Calculations on Ru2Nb3N5 in R-3m (at 9 GPa) with PET-OMat-S (machine-learned potential) yield a volume of 10.2 Å³/atom. Calculations on blue gold (AuIn2) with r2SCAN yield a volume of 23.5 Å³/atom. In the lab, it shows a volume of 22.91 Å³/atom (diffraction). With RPBE, we obtain for indium in I4/mmm, No. 139 (at p = 3 GPa) a volume of 26.2 Å³/atom. In experiments on In (I4/mmm) at ambient pressure, the volume is 26.14 Å³/atom (diffraction). With PBE+U, we obtain for FeAlBO4 in Pnma, No. 62 a volume of 9.3 Å³/atom.